First-principles data

compound  symmetry  case  functional  remark  result  measured
chalcopyrite copper gallium ditelluride(110) surface  I-42d, tetragonal  -  r2SCAN+rVV10  -  ionization potential 4.88 eV  -
CeNiB4(111) surface  I4/mmm, tetragonal  -  DFT-r2SCAN  on (111), S next to Ce and Ni, H to Ni  barrier to splitting adsorbed H2S in r2SCAN 0.15 eV; transition-state energy for splitting H2S in r2SCAN -0.504 eV  -
Ca4GeN4  P21/c, monoclinic  -  DFT-r2SCAN  -  bulk modulus 91 GPa  -
ScZrP2  R-3m, rhombohedral  -  DFT-r2SCAN  -  energy of formation -1.63 eV per atom  -
LaPrS3  Pnma, orthorhombic  -  DFT-r2SCAN  -  density 5.02 g/cm³; energy above competing phases -5 meV/atom  -
PrNiZn  P-62m  (10-12) surface, no spin  DFT-r2SCAN  -  work function 3.07 eV  -
Ce2RhGe3  Pmm2, orthorhombic  -  DFT-r2SCAN  -  volume 22.0 Å³ per atom  -
LiSr2Ga7(112) surface  P-4m2, tetragonal  -  RPBE  relaxed again to a volume 8% larger than its try's  adsorption energy of H by RPBE -0.32 eV  -
anti-CdCl2-type yttrium hypocarbide  -  -  r2SCAN+D4, for its lowest face  -  surface energy 0.93 J/m²; work function 3.55 eV  work function = 2.9 eV (polycrystal, photoelectron spectroscopy)
Ac2InTe  Cmcm, orthorhombic  -  DFT-r2SCAN  -  energy of the cheapest swap of two unlike atoms 0.84 eV  -
Li2CaSnO4(001) surface  I-42m, tetragonal  -  DFT-r2SCAN  -  surface energy 0.79 J/m²  -
Y2C2Te  C2/c  (101) surface  r2SCAN+rVV10  -  surface energy 0.78 J/m²  -
manganese metagermanate  C2/c, monoclinic  -  r2SCAN+U  -  largest atomic moment 4.22 μB; magnetisation 0.00 T; lead of parallel spins over the best other order -15 meV per magnetic atom  ordered moment = 4.29 μB (for Mn, 4 K, neutron powder diffraction)
orthorhombic indium(II) sulfide  Pnnm, orthorhombic  -  r2SCAN+rVV10  -  bulk modulus 35 GPa  -
caesium hexafluorobismuthate  R-3, rhombohedral  -  DFT-r2SCAN  -  net moment 0.00 μB per atom  -
Rb2NiO2  I4/mmm, tetragonal  -  DFT-r2SCAN  -  energy of formation -1.30 eV per atom  -
Cu6TiMoSe8  P-42m, tetragonal  -  r2SCANh  -  calculated band gap 0.28 eV  -
LaMg3Ru(101) surface  Pnma, orthorhombic  slab: large  BEEF-vdW, on RPBE's structures  -  adsorption energy of Cl by BEEF-vdW -2.53 eV  -
K3In2Te4  P1, triclinic  -  r2SCANh  -  net moment 0.00 μB per atom  -
BaCo2P2(112) surface  I4/mmm, tetragonal  -  RPBE  on (112), nearest to Ba and Co  barrier to splitting gaseous H2 in RPBE 0.33 eV; transition-state energy for splitting H2 in RPBE 0.33 eV  -
zinc-blende gallium(III) nitride  -  -  DD-r2SCANH with spin-orbit coupling  -  calculated band gap 3.43 eV  band gap = 3.3 eV (cubic)
Ag16Zn8Si8Se31S  P1  -  r2SCANh  -  net moment 0.00 μB per atom  -
TlAg7(P2O7)4  P1, triclinic  -  DFT-r2SCAN  -  energy of formation -1.60 eV per atom  -
HfCoIn  Cmcm  -  DFT-r2SCAN  -  shear modulus 51 GPa; Young's modulus 130 GPa  -